Simulation summary

- Cs2Li3At5 (C2/m), +3.6% biaxial strain in the (100) plane: HSE06 (remark: without LO-TO splitting) ω_max(Γ) 272 cm⁻¹
- C3 Ta2 V1 W1 (#160): r²SCAN density 13.18 g/cm3, mean NN distance 2.134 Å, lattice constant a 3.059 Å, lattice parameter c 29.51 Å, mean W-site bond distance (CN = 3) 2.094 Å
- F6 Na1 Rb2 Rh1 (#225): HSE06 lattice constant a 8.547 Å, density 4.371 g/cm3, mean NN distance 2.220 Å; vs expt.: a = 8.492 Å (diffraction), density 4.42 g/cm³ (elpasolite, powder)
- Ba2 O9 V3 (#4), -1% (001) biaxial strain: HSE06 V/N 14.9 Å³/atom; vs expt.: unstrained Ba2 O9 V3 (P21): volume 14.70 Å³/atom (diffraction)
- As2 In1 N2 Sb3 (#156): HSE12 (remark: doubtful: it relaxed to a cell whose proportions differ from the given one's by over 8%) calculated lowest direct band-gap energy E_dir 1.000 eV, orientationally averaged effective hole mass (harmonic average) 0.208 m_e
- CoO (Cmc21): LDA net magnetization 0.00 μ_B/atom
- Pb1 Se1 Te1 Zn1 (#156): r²SCAN calculated electronic band gap 0.16 eV
- BeHg4S4Te (R3m): HSE06 min. optical phonon freq. at Γ (imag. as negative) 13.49 cm⁻¹
- InSi5 (P4/mmm): LAK DOS within ~0.2 eV of EF 0.380 states/eV per atom
- F6 Ir1 K1 (#166): SevenNet-0 (machine-learned potential) E_f -1.91 eV atom⁻¹
- Al1 P1 S2 Se1 Te1 (#1): r²SCAN V/N 27.0 Å³/atom
- Co2 Ni3 Rh1 Sc6 (#71): HSEsol calculated electronic band gap 0.00 eV
- In1 S1 Sb1 Se2 (#156), shear strain of +4.5% between the [11-20] and [1-100] directions: MVS calculated lowest direct band-gap energy E_dir 1.036 eV
- orthorhombic SiS2 (#72), uniaxial strain ε = -1.5% along [010]: r²SCAN+D3(BJ) lattice constant a 5.550 Å, unit-cell parameter b 9.436 Å, lattice parameter c 5.516 Å, density 2.120 g/cm3, mean NN distance 2.129 Å, distance from sulfur to the closest atom in its first coordination shell 2.129 Å; vs expt.: SiS2 (Ibam): a = 5.564 Å (structure determination, on the paper's own axes); unstrained SiS2 (Ibam): density 2020 kg/m³ (298 K)
- Co3 Si1 (#194): PBEsol (remark: without LO-TO splitting) ω_max(Γ) 374 cm⁻¹
- Pt2 Si1 Sn1 Ti2 (#115): r²SCAN density 9.569 g/cm3, mean NN distance 2.593 Å, lattice constant a 4.256 Å, lattice parameter c 6.060 Å, mean Sn-site bond distance (CN = 4) 2.678 Å